First-principles data

crystal  space group  case  theory  remark  result  measured
CuY₃  P4/mmm, No. 123  (110) face, film thickness 9.8 Å  r2SCAN+SOC  -  work function φ 2.87 eV  -
SnCr₂CdO₆  R3, No. 146  -  r2SCAN+rVV10  -  highest spin moment of any atom 2.888 μB  -
MnNb₃Se₆  P6₃22, No. 182  -  r²SCAN  -  cell parameter a 6.077 Å; c-axis lattice parameter 13.16 Å  -
Hf3Pd5  P4/mmm  (110) surface, 4.8 Å film  GGA-PBEsol  -  work function φ 4.21 eV  -
YSbS3  P21/m  (010) surface, 12.2 Å film  GGA-PBEsol  -  calculated band gap Eg 1.28 eV  -
Pd2AsTe  P21/c  Ge substituting for As, 1 in 8  r²SCAN  -  substitutional energy -0.20 eV  -
InCdAgS₃  Cm, No. 8  (010) face, film thickness 4.1 Å  GGA-PBEsol  -  electron affinity χ 4.10 eV  -
AlNi₄  Imma, No. 74  (001) face, film thickness 17.8 Å  r²SCAN  -  work function φ 4.28 eV  -
MoW₅Ta₆  Immm, No. 71  (010) face, film thickness 13.6 Å  HISS  doubtful: it includes the strain energy of another functional's geometry  surface energy γ 3.37 J/m^2  -
RuNbGe  P6̄m2, No. 187  (112̄0) face, film thickness 4.2 Å  r²SCAN  doubtful  DOS near EF (about ±0.2 eV) 0.808 states/eV per atom  -
KBr₂  C2/m, No. 12  (010) face, film thickness 9.8 Å  vdW-DF-cx  -  calculated band gap Eg 2.12 eV  -
VZr₆Sb₂  P31m, No. 157  neutral Hᵢ center, supercell size: 27 atoms, reference: pure elements  PET-MAD-S 1.6 (machine-learned potential)  -  formation energy E_f -0.67 eV  -
SrSn2Te3  P-3m1  (11-20) surface, 11.3 Å film  revTPSS  -  calculated direct gap Eg,dir 0.555 eV  -
Sn₂Ni₉Sb  I4/mmm, No. 139  neutral V_Ni center (site 2 of 4), supercell size: 48 atoms, reference: pure elements  HSE  doubtful: it includes the strain energy of another functional's geometry  formation energy E_f 0.70 eV  -
VTiZr₂C₄  R3m, No. 160  -  r²SCAN  -  cell parameter a 3.178 Å; c-axis lattice parameter 30.90 Å; crystal density 6.069 g cm⁻³; average distance from each atom to its closest neighbor 2.223 Å; shortest interatomic distance 2.156 Å  -
GaPd₈Ge₂  Immm, No. 71  -  TM  doubtful: it includes the strain energy of another functional's geometry  enthalpy of formation -0.51 eV/atom  -
Ga₁₂Mg  Im3̄, No. 204  -  mTASK  -  DOS near EF (about ±0.4 eV) 0.339 states/eV per atom  -
TaPdZn2  P4/mmm  neutral Pd vacancy, 32-atom cell  GGA-PBEsol  -  DOS near EF (about ±0.4 eV) 0.456 states/eV per atom  -
anatase TiO₂  -  Gd_Ti center, sublattice concentration 1/10  HSE  -  calculated widest DOS gap near the Fermi level EF 2.585 eV; calculated energy gap between occupied and unoccupied states 0.632 eV; net spin magnetisation per cell 6 μB; highest spin moment of any atom 6.895 μB  undoped TiO2 (I41/amd): optical gap = 3.2 eV (the edge, not the first allowed direct transition, at room temperature, by optical absorption)
Ca3Ag2Al7  R-3m  Pd substituting for Ag, 1 in 8  r2SCAN+SOC  -  DOS near EF (about ±0.4 eV) 0.370 states/eV per atom  -
W₄Nb₃  R3, No. 146  neutral W_Nb center, 35-atom supercell, Nb-rich conditions  r²SCAN  -  formation energy E_f -0.01 eV  -
InGaSb2  Pmn21  Hg substituting for In (site 2 of 2), 1 in 8  r²SCAN  -  cell parameter a 4.461 Å; cell length b 18.00 Å; c-axis lattice parameter 6.326 Å; average bond length at the dopant site (4 nearest neighbors) 2.790 Å; change in cell volume per atom -0.429 %  -
MoZrGe  Pnma, No. 62  (010) face, film thickness 5.3 Å  r²SCAN  -  surface energy γ 2.43 J/m^2  -
PdIrSr₄  C2/c, No. 15  (001) face, film thickness 12.8 Å  HSE  -  calculated band gap Eg 0.00 eV  -
Al₂YLa  Fm3̄m, No. 225  Ni_Al center, sublattice concentration 1/16  r²SCAN  -  DOS near EF (about ±0.4 eV) 0.501 states/eV per atom  -
Al₃Cu₂  P3̄m1, No. 164  Ni_Cu center, sublattice concentration 1/12  r²SCAN  -  cell parameter a 4.097 Å; c-axis lattice parameter 4.971 Å; average bond length at the dopant site (11 nearest neighbors) 2.571 Å; change in cell volume per atom -0.574 %  -
Ag₄Au₄Pd  I4/mmm, No. 139  (001) face, film thickness 6.0 Å  PET-MAD-S 1.6 (machine-learned potential)  -  surface energy γ 1.15 J/m^2  -
SnCd₂GeAs₄  C2, No. 5  -  GGA-PBEsol  -  atomic volume 26.4 Å³ per atom  -
SnRh₂Fe  I4/mmm, No. 139  neutral V_Fe center, 32-site supercell  GGA-PBEsol  -  DOS near EF (about ±0.4 eV) 0.704 states/eV per atom; near-EF spin polarization -44.18 %; net spin magnetisation per cell 26.7 μB; highest spin moment of any atom 3.183 μB  -
GeSb₂Te₄  R3m, No. 160  Na_Sb center (site 2 of 2), sublattice concentration 1/8  HSE  -  calculated widest DOS gap near the Fermi level EF 0.434 eV; calculated energy gap between occupied and unoccupied states 0.000 eV  -
GaIn₅Y₆  Cmmm, No. 65  (100) face, film thickness 7.8 Å  r²SCAN  -  DOS near EF (about ±0.2 eV) 1.027 states/eV per atom  -
Co2Pd  I4/mmm  -  GGA-PBEsol  -  DOS near EF (about ±0.4 eV) 1.023 states/eV per atom; near-EF spin polarization -59.07 %; highest spin moment of any atom 1.741 μB  -